At the HSE06 level, BaZrO3 (space group R-3c, #167) (remark: doubtful) shows a volume per atom of 14.7 A^3/atom. Experimentally, BaZrO3 (Pm-3m) has a volume of 14.73 Å³/atom (diffraction). At the PET-MAD-S 1.6 (machine-learned potential) level, AlInGaBSb3As (space group Pm, #6) shows a longitudinal sound speed in the polycrystalline material of 4.319 km/s, an isotropic aggregate VS of 2.444 km/s and a Debye temperature from elastic wave velocities of 273.7 K. At the PBEsol level, K2Pb2O3 (space group I213) shows a volume per atom of 21.2 A^3/atom. Experiment gives it a volume of 21.31 Å³/atom (diffraction). According to PBEsol, Sr3BrCl5 (space group Amm2, #38) has a ΔEf of -2.50 eV atom⁻¹. According to GW (G0W0 from r²SCAN), ordered In0.8Al0.2As (space group I-4m2, #119) has a calculated smallest valence-to-conduction band gap at the same k-point of 0.795 eV. At the SCAN+rVV10 level, ZrHf2S2Se4 (space group P3m1, #156) shows a calculated energy band gap of 0.64 eV. At the PBEsol level, ordered Mg0.2Cd0.2Zn0.6Se (space group R3m, #160) shows an electron effective mass m* of 0.10 m₀. According to PET-OMAD-S (machine-learned potential), Rb2P3N3 (space group Fmmm, #69) has a highest Gamma-point phonon wavenumber of the calculated cell of 1373 cm⁻¹. According to SevenNet-0 (machine-learned potential), MoAl (space group Fd-3m) has a volume per atom of 15.6 A^3/atom. According to LDA, Ba2H3Cl (space group P-3m1, #164) has a calculated smallest valence-to-conduction band gap at the same k-point of 2.228 eV. At the revTPSS level, Sc3As2S (space group P-3m1, #164) shows a density of states N(E) averaged over approximately EF ± 0.2 eV of 0.293 states/eV per atom. According to optB86b-vdW, Hf2ZrN (space group Immm, #71) (remark: doubtful: it includes the strain energy of another functional's geometry) has a ΔEf of -1.01 eV atom⁻¹.